Q: What does r2SCAN give for MoTi₂Ge₂ (space group No. 127)?
A: The a-axis lattice constant is 6.638 Å, the c is 3.532 Å, the ρ is 7.191 g/cc and the mean distance to the closest neighbouring atom is 2.536 Å.

Q: What does r²SCAN+D3(BJ) give for HfSSe (space group No. 12)?
A: The a-axis lattice constant is 24.98 Å, the unit cell dimension b is 3.683 Å, the c is 6.368 Å, the ρ is 6.757 g/cc, the mean distance to the closest neighbouring atom is 2.574 Å and the conventional unit cell angle β is 103.7 deg.

Q: What does r2SCAN give for AlSr₃ (space group No. 123)?
A: The a-axis lattice constant is 4.063 Å, the c is 10.45 Å, the ρ is 2.791 g/cc and the mean distance to the closest neighbouring atom is 3.593 Å.

Task: estimate the r2SCAN result for RhTi₂ (space group No. 139) (-1.5% uniaxial strain along [001]).
Answer: a-axis lattice constant 3.063 Å, c 9.663 Å, ρ 7.278 g/cc, mean distance to the closest neighbouring atom 2.671 Å, minimum first-shell distance around Rh 2.671 Å and d_max from Rh to its first coordination shell 2.671 Å
In the lab, unstrained RhTi2 (MoSi2 type, I4/mmm) shows a = 3.078, c = 9.882 Å. In the lab, unstrained RhTi2 (phase not stated) shows a density of 6.76 g/cm³.

Q: What does r2SCAN give for TaW4Cr4 (space group I4/mmm)?
A: The a-axis lattice constant is 9.151 Å, the c is 3.054 Å, the ρ is 14.60 g/cc, the mean distance to the closest neighbouring atom is 2.599 Å, the minimum first-shell distance around Ta is 2.681 Å and the d_max from Ta to its first coordination shell is 3.054 Å.

Task: estimate the r2SCAN result for orthorhombic Cu₃Ge (+2.4% uniaxial strain along [010]).
Answer: a-axis lattice constant 4.154 Å, unit cell dimension b 5.364 Å, c 4.480 Å, ρ 8.757 g/cc, mean distance to the closest neighbouring atom 2.565 Å and minimum first-shell distance around Ge 2.564 Å
In the lab, Cu3Ge (Pmmn) shows a = 4.2 Å (on the paper's own axes).

Task: estimate the r2SCAN result for Ni3Sn (space group Pmmn).
Answer: a-axis lattice constant 4.229 Å, unit cell dimension b 5.287 Å, c 4.496 Å, ρ 9.739 g/cc and mean distance to the closest neighbouring atom 2.533 Å

Task: estimate the PBEsol result for Ni₇Rh₃ (space group No. 12) (-2% biaxial strain in the (100) plane).
Answer: a-axis lattice constant 13.12 Å, unit cell dimension b 3.506 Å, c 4.958 Å, ρ 10.68 g/cc, mean distance to the closest neighbouring atom 2.464 Å and minimum first-shell distance around Rh 2.443 Å

Q: What does PBEsol give for TbNaO₂ (space group No. 141)?
A: The a-axis lattice constant is 4.609 Å, the c is 10.27 Å, the ρ is 6.513 g/cc and the mean distance to the closest neighbouring atom is 2.292 Å.
Measurements on it find a = 4.631, c = 10.374 Å (α-LiFeO2 type).

Task: estimate the HSE06 result for Na3Ba3Sb2Bi (space group P-62m).
Answer: a-axis lattice constant 8.564 Å, c 5.080 Å, ρ 4.804 g/cc, mean distance to the closest neighbouring atom 3.397 Å, minimum first-shell distance around Bi 3.286 Å and d_max from Bi to its first coordination shell 3.604 Å

Q: What does r²SCAN+rVV10 give for Ge4SeTe3 (space group Pmc21) (+1.5% biaxial strain in the (001) plane)?
A: The a-axis lattice constant is 8.374 Å, the unit cell dimension b is 4.312 Å, the c is 12.02 Å, the ρ is 5.758 g/cc, the mean distance to the closest neighbouring atom is 2.696 Å and the minimum first-shell distance around Se is 2.558 Å.

Q: What does r2SCAN give for GaIn₂BAs₄ (space group No. 121)?
A: The a-axis lattice constant is 5.628 Å, the c is 11.50 Å, the ρ is 5.560 g/cc and the mean distance to the closest neighbouring atom is 2.301 Å.

Q: What does r2SCAN give for MoNa₂F₆ (space group No. 162)?
A: The a-axis lattice constant is 5.442 Å, the c is 4.639 Å, the ρ is 3.572 g/cc, the mean distance to the closest neighbouring atom is 2.036 Å, the minimum first-shell distance around Na is 2.266 Å and the d_max from Na to its first coordination shell is 2.266 Å.

Q: What does PBEsol give for Cu₄NiCo₅ (space group No. 156)?
A: The a-axis lattice constant is 2.464 Å, the c is 20.46 Å, the ρ is 9.377 g/cc and the mean distance to the closest neighbouring atom is 2.448 Å.

Q: What does r2SCAN give for WTi2O6 (space group P-31m)?
A: The a-axis lattice constant is 4.988 Å, the c is 4.400 Å, the ρ is 6.579 g/cc and the mean distance to the closest neighbouring atom is 1.987 Å.

Q: What does r2SCAN give for Sn₅SiC₄ (space group No. 8) (at 8 GPa)?
A: The a-axis lattice constant is 10.27 Å, the unit cell dimension b is 3.422 Å, the c is 9.610 Å, the ρ is 6.961 g/cc, the mean distance to the closest neighbouring atom is 2.014 Å and the minimum first-shell distance around Si is 2.733 Å.

Q: What does r2SCAN give for TaNaO₃ (space group No. 227)?
A: The a-axis lattice constant is 10.41 Å, the ρ is 5.924 g/cc and the mean distance to the closest neighbouring atom is 2.109 Å.
As measured, TaNaO3 (perovskite type, Pnma) has a density of 7.119 g/cm³ (X-ray cell volume).

Task: estimate the PBEsol result for CoIrFe₄Ge₂ (space group No. 115).
Answer: a-axis lattice constant 4.030 Å, c 5.837 Å, ρ 10.86 g/cc and mean distance to the closest neighbouring atom 2.464 Å

Q: What does PBEsol give for BiNa₂Cs (space group No. 225)?
A: The a-axis lattice constant is 8.124 Å, the ρ is 4.804 g/cc and the mean distance to the closest neighbouring atom is 3.518 Å.

Task: estimate the r2SCAN result for NbTaC₂ (space group No. 10) (P2/m order).
Answer: a-axis lattice constant 5.491 Å, unit cell dimension b 3.161 Å, c 7.745 Å, ρ 11.04 g/cc, mean distance to the closest neighbouring atom 2.226 Å and conventional unit cell angle β 90.02 deg

Q: What does r2SCAN give for Bi₃PtNi (space group No. 11) (+0.75% uniaxial strain along [001])?
A: The a-axis lattice constant is 7.578 Å, the unit cell dimension b is 4.060 Å, the c is 7.694 Å, the ρ is 12.43 g/cc, the mean distance to the closest neighbouring atom is 2.737 Å and the minimum first-shell distance around Ni is 2.580 Å.

Q: What does PBEsol give for NiPtFeMn (space group No. 47)?
A: The a-axis lattice constant is 3.639 Å, the unit cell dimension b is 3.662 Å, the c is 3.679 Å, the ρ is 12.35 g/cc, the mean distance to the closest neighbouring atom is 2.581 Å and the minimum first-shell distance around Pt is 2.581 Å.

Q: What does r2SCAN give for Fe₂RhOsLa₄Si₈ (space group No. 8)?
A: The a-axis lattice constant is 8.465 Å, the unit cell dimension b is 8.186 Å, the c is 8.849 Å, the ρ is 6.611 g/cc, the mean distance to the closest neighbouring atom is 2.553 Å and the conventional unit cell angle β is 103.8 deg.

Task: estimate the r2SCAN result for corundum-type V₂O₃ (space group No. 167).
Answer: a-axis lattice constant 4.981 Å, c 14.04 Å, ρ 4.950 g/cc, mean distance to the closest neighbouring atom 1.973 Å, minimum first-shell distance around V 1.973 Å and d_max from V to its first coordination shell 2.068 Å
Experimentally, it has a = 4.99, c = 13.98 Å (karelianite) and a density of 4.87 g/cm³ (293 K).

Task: estimate the HSE06 result for Cd₂SrK₂Te₄ (space group No. 12) (-1.6% biaxial strain in the (010) plane).
Answer: a-axis lattice constant 17.31 Å, unit cell dimension b 4.664 Å, c 8.592 Å, ρ 4.596 g/cc, mean distance to the closest neighbouring atom 3.053 Å and minimum first-shell distance around Te 2.764 Å

Task: estimate the PBEsol result for Al₃CuAg₂ (space group No. 156).
Answer: a-axis lattice constant 2.877 Å, c 12.89 Å, ρ 6.476 g/cc and mean distance to the closest neighbouring atom 2.670 Å

Q: What does r2SCAN give for orthorhombic VCaO₃ (space group No. 62)?
A: The a-axis lattice constant is 5.327 Å, the unit cell dimension b is 7.498 Å, the c is 5.291 Å, the ρ is 4.369 g/cc and the mean distance to the closest neighbouring atom is 1.999 Å.
When VCaO3 (Pnma) is measured, b = 7.521 Å (on the paper's own axes) and the density is 4.291 g/cm³ (perovskite type, X-ray cell volume).

Q: What does r2SCAN give for TiS (space group No. 187) (at 8 GPa)?
A: The a-axis lattice constant is 3.205 Å, the c is 3.181 Å, the ρ is 4.689 g/cc, the mean distance to the closest neighbouring atom is 2.440 Å, the minimum first-shell distance around S is 2.440 Å and the d_max from S to its first coordination shell is 2.440 Å.
In the lab, TiS (P-6m2) at ambient pressure shows a = 3.287, c = 3.21 Å (powder). In the lab, TiS (rhombohedral, high temperature form) at ambient pressure shows a density of 4.5 g/cm³.

Q: What does r²SCAN+D3(BJ) give for C₅H₅N₃O (space group No. 2)?
A: The a-axis lattice constant is 5.052 Å, the unit cell dimension b is 5.665 Å, the c is 9.760 Å, the ρ is 1.574 g/cc, the mean distance to the closest neighbouring atom is 1.145 Å and the minimum first-shell distance around N is 1.010 Å.
Experiment gives it a = 5.216, b = 5.723, c = 9.926 Å (295 K, high-resolution powder X-ray diffraction, on the paper's own axes).

Task: estimate the r2SCAN result for Ga₂AuPdCa (space group No. 119) (at 2.5 GPa) (remark: doubtful).
Answer: a-axis lattice constant 4.343 Å and c 10.12 Å

Task: estimate the r2SCAN result for ZrCoSi (space group Pnma) (-1.5% biaxial strain in the (100) plane).
Answer: a-axis lattice constant 6.523 Å, unit cell dimension b 3.788 Å, c 6.968 Å, ρ 6.877 g/cc, mean distance to the closest neighbouring atom 2.427 Å and minimum first-shell distance around Co 2.299 Å

Q: What does r2SCAN give for Nb₉Ta₂ (space group No. 12)?
A: The a-axis lattice constant is 13.62 Å, the unit cell dimension b is 4.675 Å, the c is 7.175 Å, the ρ is 10.05 g/cc, the mean distance to the closest neighbouring atom is 2.835 Å and the conventional unit cell angle β is 120.0 deg.